Simulation summary

Q: What does SOGGA11 give for Cs2HgGeSe4 [#82] (remark: doubtful: it relaxed to a cell whose proportions differ from the given one's by over 8%)?
A: The formation energy from the elements is -0.61 eV/atom.

Task: estimate the LDA+U result for CaMn3O6 [R3].
Answer: net spin moment 0.10 Bohr magnetons per atom

Task: estimate the AM05 result for Hf2WIn [#123].
Answer: lowest ω_opt(Γ) (< 0 if imaginary) 99.51 cm-1

Q: What does r2SCAN give for CdAlGaSe3Te [#1] (+3% biaxial strain in the (100) plane, other dimensions held)?
A: The energy relative to the unstrained structure is 13.21 meV atom⁻¹ and the average in-plane normal stress (+ tensile, − compressive) is 2.369 GPa.

When AgAlS2 (P3m1) is measured, the volume is 18.14 Å³/atom (diffraction).
Q: What does r2SCAN0 give for AgAlS2 [P42/m]?
A: The volume per atom is 28.2 Å³/atom.

Q: What does PBEsol give for TiCoNiAl3 [#139]?
A: The net spin moment is 0.08 Bohr magnetons per atom.

Q: What does r2SCAN+D3(BJ) give for TeS2 [#5] (remark: doubtful: two programs disagree under rev-vdW-DF2)?
A: The unit-cell parameter a is 7.918 Å, the unit-cell edge length b is 4.184 Å and the mean nearest-neighbour (NN) spacing is 2.201 Å.

Task: estimate the r2SCAN result for Na2HgSnS3Te [#8].
Answer: calculated Eg^dir 1.152 eV

Q: What does PBEsol give for SrHfIrAl [#216]?
A: The formation energy from the elements is -0.16 eV/atom.

Q: What does TASK give for CsKLuInCl6 [R3] (remark: doubtful)?
A: The hole effective mass (harmonic mean over directions) is 1.190 m_0.

Q: What does r2SCAN give for InAl2NP2 [I-4m2]?
A: The unit-cell parameter a is 3.731 Å, the unit cell dimension c is 15.33 Å, the calculated density is 3.811 g/cm³, the mean nearest-neighbour (NN) spacing is 2.205 Å, the shortest In–neighbor distance in the first coordination shell is 2.479 Å and the largest In–ligand distance in the first coordination shell is 2.479 Å.

Task: estimate the r2SCAN result for TaAu3 [#187].
Answer: calculated density 18.16 g/cm³, mean nearest-neighbour (NN) spacing 2.866 Å, unit-cell parameter a 2.942 Å, unit cell dimension c 9.417 Å and minimum pair distance r_min around Au sites 2.840 Å

Task: estimate the PET-OMat-S (machine-learned potential) result for Al4NP3 [#8].
Answer: formation energy from the elements -0.67 eV/atom

Task: estimate the HSE06 result for V5Pd [Cmmm] (-1.5% uniaxial strain along [001]).
Answer: density of states N(E) averaged over approximately EF ± 0.2 eV 0.589 states/eV per atom

Q: What does MACE-MPA-0 (machine-learned potential) give for H4SnNCl3 [R3]?
A: The lowest ω_opt(Γ) (< 0 if imaginary) is 56.14 cm-1.

Task: estimate the HSE06+D3(BJ) result for ZrPt2S2Se4 [#156].
Answer: formation energy from the elements -0.88 eV/atom